First-principles data

lanthanum gadolinium selenide (La6GdSe8) in No. 225 was studied in DFT (PBEsol), where its formation energy equals -2.00 eV per atom.

the Pt-Pd-Ni compound Pt3PdNi4 in No. 99 was studied in PET-OMat-S (machine-learned potential) (remark: without LO-TO splitting), where its highest zone-center phonon equals 251 cm⁻¹.

Within HSE06 hybrid DFT, chalcopyrite CdSnAs2 in I-42d (-1.5% biaxial strain in the (001) plane) is found to have a volume of 27.9 Å³ per atom.

Within HSE06 hybrid DFT, lithium gallium tin selenide (LiGaSnSe4) in No. 82 is found to have a volume of 26.9 Å³ per atom.

WTiSSe3 in C2/m was studied in r2SCAN+D3(BJ), where its volume equals 20.6 Å³ per atom.

AlFeSi in No. 107 was studied in PET-OMat-S (machine-learned potential), where its elastic constant C44 equals 135.5 GPa and its Poisson's ratio (Hill average) equals 0.234.

Within r2SCAN meta-GGA, Ru5Pt2Ni in R-3m is found to have a magnetic moment of 0.48 μB per atom.

Experiment gives BrCsF6 (R-3) a volume of 17.48 Å³/atom (diffraction). Within HSE06 hybrid DFT, BrCsF6 in No. 166 (remark: doubtful: two programs disagree under PBEsol) is found to have a volume of 19.9 Å³ per atom.

CoNi2Ga in P4/mmm (-2% biaxial strain in the (001) plane) was studied in HSE06 hybrid DFT, where its magnetic moment equals 0.68 μB per atom.

Cd5PbSe4Te2 in No. 156 was studied in SG4, where its electron effective mass equals 0.17 electron masses.

Measurements on Co2Si (Pnma) find a formation enthalpy of -117.2 kJ/mol, or -0.4049 eV/atom (298 K). cobalt silicide (Co2Si) in No. 194 was studied in WC (remark: doubtful: it includes the strain energy of another functional's geometry), where its formation energy equals -0.45 eV per atom.

Within DFT (PBEsol), chromium hafnium zirconium sulfide (Cr2HfZr2S8) in No. 12 is found to have a magnetic moment of 0.45 μB per atom.

anti-CdCl2-type CY2 (biaxial ε_∥ = +0.75%, (10-10) plane) was studied in BEEF-vdW, where its density of states within about 0.2 eV of the Fermi level equals 0.899 states/eV per atom, its mean Fermi velocity equals 2.119 10⁵ m/s, its energy relative to the unstrained cell equals 1.020 meV/atom and its mean in-plane stress, positive in tension equals 0.945 GPa.

Within DFT (PBEsol), cadmium manganese telluride (Cd3MnTe4) in No. 160 (ferromagnetic (10-10) sheets with alternating magnetization) is found to have a magnetic moment of 0.00 μB per atom.

Within DFT (PBEsol), the Ag-Co-Ni compound Ag2Co8Ni in No. 12 is found to have a formation energy of 0.21 eV per atom.

ZrNbZn6 in Cmmm (Cmmm order) was studied in r2SCAN meta-GGA, where its formation energy equals -0.24 eV per atom.

manganese cobalt titanium silicide (MnCoTiSi2) in No. 119 was studied in SOGGA, where its density of states within about 0.2 eV of the Fermi level equals 0.944 states/eV per atom, its spin polarisation near the Fermi level equals -44.26 % and its largest spin moment on one atom equals 1.888 μB.

Cd2S3SeSn2 in No. 123 was studied in HSE06 hybrid DFT, where its calculated band gap equals 0.00 eV.

titanium tantalum niobium nitride (TiTaNbN3) in No. 156 was studied in DFT-LDA, where its density of states within about 0.2 eV of the Fermi level equals 0.443 states/eV per atom.

Sr2MnReO6 in Fm-3m was studied in DFT (PBEsol) (remark: doubtful), where its density of states within about 0.2 eV of the Fermi level equals 0.357 states/eV per atom, its spin polarisation near the Fermi level equals -13.72 % and its largest spin moment on one atom equals 2.858 μB.

Within r2SCAN-L, beryllium cadmium mercury selenide (Be6CdHgSe8) in No. 216 is found to have a median energy of the optical transitions of 6.091 eV.

Within MACE-MPA-0 (machine-learned potential), KLaZr2O6 in Amm2 is found to have a formation energy of -3.30 eV per atom.

the V-Ni compound VNi3 in No. 194 was studied in HSE06 hybrid DFT, where its density of states within about 0.2 eV of the Fermi level equals 0.488 states/eV per atom, its shear modulus (Hill average) equals 103.5 GPa, its Young's modulus (Hill average) equals 271.3 GPa, its elastic constant C11 equals 421.8 GPa, its elastic constant C12 equals 171.0 GPa and its elastic constant C13 equals 136.4 GPa.

Within DFT-LDA, RuCo2PdNi4 in P-4m2 (remark: doubtful: it includes the strain energy of another functional's geometry) is found to have a formation energy of 0.10 eV per atom.